Calculated properties

When Al4P3N (R3m) is calculated with HSE06, the calculated smallest direct gap is 1.219 eV and the hole mass (harmonic mean over directions) is 0.390 m_e.

When RbY2InS4 (P-6m2) is calculated with PBEsol+SOC, the volume is 25.4 Å³ per atom.

We ran SCAN0 on BeZnSi2Bi4 (I-4) and found that its calculated smallest direct gap is 0.756 eV.

When LaPdGa5 (P4/mmm) is calculated with MS1 (remark: doubtful), the density of states within about 0.2 eV of the Fermi level is 0.417 states/eV per atom.

We ran LDA on LaCaAuAg (F-43m) (on the lattice of SrCaAuAg) and found that its calculated band gap is 0.00 eV.

When Ag2In2SeS3 (C2) (+1% biaxial strain in the (001) plane) is calculated with HSE06 (remark: without LO-TO splitting), the top optical phonon is 319 cm⁻¹.

When GaAl3N2P2 (P3m1) (+3% biaxial strain in the (0001) plane) is calculated with HSE06, the volume is 15.9 Å³ per atom.

When Mg5SSe4 (R3m) is calculated with r²SCAN-L, the volume is 25.1 Å³ per atom.

When TiMoGe2Si2 (Amm2) (+2% uniaxial strain along [001], other dimensions held) is calculated with r2SCAN, the mean distance to the nearest neighbour is 2.674 Å, the shortest distance from Si to its first shell of neighbours is 2.669 Å and the longest distance from Si to its first shell of neighbours is 2.769 Å.

We ran DD-r²SCANH on CuAl2AsS2 (I-4m2) (on the lattice of CuAl2AsSe2) and found that its calculated smallest direct gap is 2.037 eV.

We ran rev-vdW-DF2 on Ba4Si2Se3S5 (P1) (remark: doubtful: it includes the strain energy of another functional's geometry) and found that its energy of formation is -1.66 eV per atom.

We ran r2SCAN on rock salt caesium fluoride (+0.8% uniaxial strain along [001]) and found that its volume is 27.3 Å³ per atom. In experiments on unstrained CsF (Fm-3m), the volume is 27.11 Å³/atom (diffraction).

We ran HSE06 on La4Y2O9 (P3m1) (remark: doubtful) and found that its hole mass (harmonic mean over directions) is 3.205 m_e.

We ran HSE06 on Al3P2As (Imm2) (+1.6% biaxial strain in the (001) plane, other dimensions held) and found that its calculated band gap is 2.18 eV.

When Ga5N3As2 (R3m) (on the lattice of Ga5N3P2) is calculated with r²SCAN+SOC, the density of states within about 0.2 eV of the Fermi level is 0.047 states/eV per atom.

We ran MACE-MPA-0 (machine-learned potential) on L10 CrPt (P4/mmm) and found that its highest zone-centre vibration of the computed cell is 213.8 cm⁻¹.